Computed values

| compound | space group | case | expt. | method | calculated maximum bandgap in the neighbourhood of the Fermi energy [eV] | calculated HOMO-LUMO gap [eV] |
|---|---|---|---|---|---|---|
| ordered Ge$_{0.5}$Si$_{2.5}$N$_4$ | I$\bar{4}$ | neutral Ge on the Si site (GeSi) (site 1 of 2), calculated in a cell of 28 atoms | - | HSE06@PBE | 4.906 | 4.906 |
| ordered PbS$_{0.5}$Se$_{0.5}$ | R$\bar{3}$m | neutral Se self-interstitial (Se$_\text{i}$), calculated in a cell of 28 atoms | undoped PbS0.5Se0.5 (alloy, Fm-3m): band gap = 0.33 eV (300 K) | HSE06@PBE | 0.858 | 0.858 |